First-principles data

At the TASK level, a (110) film of Cs2Ga2As2O (about 8 Å thick (on the ordered crystal's own axes), with Rb for the outermost Cs) shows a computed Eg^dir of 2.587 eV.

At the hybrid DFT (HSE06) level, ScAsSe(001) surface (Pnma, orthorhombic) (4.5 Å thick film) shows a computed Eg^dir of 1.309 eV.

According to DFT (PBEsol), the (001) face of zirconium aluminum oxide Zr₃Al₂O (P4₁32, cubic) (5.5 Å thick film) (remark: doubtful: the gap is so narrow that the bands may be crossed or inverted) has a computed Eg^dir of 0.057 eV.

According to HISS, the (11-20) surface of Y3ScC2Se2 (P3m1) (3.7 Å film) has a computed Eg^dir of 2.082 eV.

According to HSEsol, AuAlS2 (R-3m) has a computed Eg^dir of 2.973 eV.

At the DFT (PBEsol) level, a 2D slab of scandium sulfide Sc₂S₃ (P3̄m1, trigonal) (2-layer stack) shows a computed Eg^dir of 2.243 eV. When bulk Sc2S3 (Fddd) is measured, the band gap is 2.8 eV.

At the DFT (PBEsol) level, K₂MgH₃F(001) surface (Immm, orthorhombic) (13.3 Å thick film) shows a computed Eg^dir of 3.324 eV.

At the GLLB-SC level, a 2D slab of gallium selenide GaSe (C2/m, monoclinic) (2-layer stack) shows a computed Eg^dir of 2.938 eV. When bulk GaSe (ε, P-6m2) is measured, the smallest direct gap is 2.13 eV (single crystal, 4.2 K, magneto-optical absorption).

At the HSE12s level, the (010) face of silver manganese oxide AgMnO₄ (P2₁/c, monoclinic) (12.5 Å thick film) shows a computed Eg^dir of 1.653 eV.

At the HSEsol level, a 2D slab of Sc₂BiSbTe₆ (Pm, monoclinic) (2-layer stack) shows a computed Eg^dir of 0.303 eV.

According to DFT (PBEsol), the (110) face of calcium platinum arsenide CaPtAs (Pmc2₁, orthorhombic) (11.7 Å thick film) has a computed Eg^dir of 0.213 eV.

At the hybrid DFT (HSE06) level, the (110) surface of Ca2V2O7 (C2/m) (5.6 Å film) shows a computed Eg^dir of 4.924 eV. When bulk Ca2V2O7 (P-1) is measured, the band gap is 2.67 eV (powder, UV-visible absorption edge).

At the hybrid DFT (HSE06) level, the (100) surface of Rb2UO4 (I4/mmm) (8.7 Å film) shows a computed Eg^dir of 3.394 eV.

At the HSEsol level, Ge₅Si(001) surface (C2/m, monoclinic) (film thickness: 10.2 Å, termination: H) shows a computed Eg^dir of 2.090 eV.

At the BEEF-vdW level, a 2D slab of GeP (R3m, rhombohedral) (2-layer stack) shows a computed Eg^dir of 1.828 eV. In experiments on bulk GeP (C2/m), the band gap is 0.9 eV.

At the DFT (PBEsol) level, the cadmium telluride CdTe (Pmmn, orthorhombic) shows a computed Eg^dir of 0.706 eV. Experiment gives CdTe (zinc blende, F-43m) a band gap of 1.5 eV.